crystal	space group	system	functional	remark	result	experimental value
InSbTe2	R-3m	-	vdW-DF2	-	energy of formation -0.23 eV/atom	-
tetragonal KLaTi2O6	P4/mmm	-	hybrid DFT (HSE06)	-	calculated widest gap near the Fermi level 3.257 eV; calculated gap between filled and empty levels 3.257 eV	-
SnGe7C2	I-4m2	-	GFN1-xTB (tight binding)	-	density of states within about 0.4 eV of the Fermi level 0.237 states/eV per atom	-
tetragonal Nb7Mo	I4/mmm	(100) face, 11.5 Å thick layer	optB88-vdW	-	density of states within about 0.2 eV of the Fermi level 1.136 states/eV per atom	-
NiAsS	Pca21	(100) surface, 11.2 Å film	r²SCAN+SOC	-	work function 5.11 eV	-
orthorhombic CsNdHgSe3	Cmcm	-	DFT (r2SCAN)	-	largest spin moment on one atom 2.769 μB	-
hexagonal TaRh3	P6_3/mmc	(0001) face, 8.8 Å thick layer	TM	-	work function 5.02 eV	-
trigonal Ru2BiO6	P-31m	-	DFT-PBEsol	-	density of states within about 0.4 eV of the Fermi level 0.766 states/eV per atom	-
wurtzite zinc sulphide	P6_3mc	tellurium atom occupying a sulfur lattice site, Te doping level: 5.56%	GW (G0W0 from r²SCAN)	-	calculated widest gap near the Fermi level 3.141 eV; calculated gap between filled and empty levels 3.141 eV	undoped ZnS (2H, P63mc): band gap 3.91 eV (2 K, gap at Gamma)
WC-type zirconium monotelluride	-	sulfur atom occupying a tellurium lattice site, 1-in-18 replacement	DFT-PBEsol	-	substitution energy -0.89 eV	-
monoclinic Ti4Sb4TeSe3	C2	-	DFT (r2SCAN)	-	calculated band gap 0.00 eV	-
SrO2	Immm	-	DFT-PBEsol	-	energy of formation -1.98 eV/atom	SrO2 (I4/mmm): formation enthalpy -641.42 kJ/mol (298 K)
tetragonal Co3IrPt4Si4	I-42m	-	DFT (LDA)	doubtful: it includes the strain energy of another functional's geometry	energy of formation -0.59 eV/atom	-
tetragonal CdHgS2	I-42d	indium atom occupying a cadmium lattice site, 1-in-8 replacement	hybrid DFT (HSE06)	-	calculated widest gap near the Fermi level 1.062 eV; calculated gap between filled and empty levels 0.000 eV	-
NaGeSbO5	C2/c	-	hybrid DFT (HSE06)	-	lattice constant a 6.784 Å; lattice constant b 8.900 Å; lattice constant c 7.264 Å	a = 6.712, b = 8.881, c = 7.211 Å (on the paper's own axes)
trigonal InSiO3	P-31m	-	hybrid DFT (HSE06)	-	onset of strong absorption (10 per μm) 4.816 eV; reflectance at 589 nm 7.830 %; refractive index at 589 nm 1.777; extinction coefficient at 589 nm 0.000; refractive index at 193 nm 1.930; extinction coefficient at 193 nm 0.360	-
tetragonal Pd2CuSn	P4/mmm	neutral tin antisite on the palladium site, 32-atom cell, chemical potentials of the pure elements	SevenNet-0 (machine-learned potential)	-	defect formation energy 1.14 eV	-
monoclinic Rb4Hg2O	C2/m	(010) face, 4.2 Å thick layer	DFT-PBEsol	-	calculated band gap 0.00 eV	-
Sc2AsSb	P63/mmc	neutral Li interstitial, 32-atom cell, from the pure elements	hybrid DFT (HSE06)	doubtful: it includes the strain energy of another functional's geometry	defect formation energy -0.20 eV	-
rhombohedral CdZn3Se2Te2	R3m	(11-20) face, 4.2 Å thick layer	r²SCAN+D4	-	ionization energy 5.80 eV	-
Nb4Sn3	I4/mmm	Ga substituting for Sn (14-fold site), 1 in 15	hybrid DFT (HSE06)	-	density of states within about 0.4 eV of the Fermi level 0.429 states/eV per atom	-
SrAuP	-	(100) thin film, approximately 8 Å thick, indexed in the ordered unit cell, with Ag on the outermost Au sites	HSE12+SOC	-	ionization energy 3.16 eV	-
tetragonal Ag4SiO4 (silver orthosilicate)	P4_2/n	(001) face, 7.0 Å thick layer	vdW-DF3-opt2	-	electron affinity 6.07 eV	-
rhombohedral Al4Hf2ZrC6	R-3m	neutral hydrogen at an interstitial site, 52-atom simulation cell	DFT (r2SCAN)	-	largest shift of a host atom 0.141 Å	-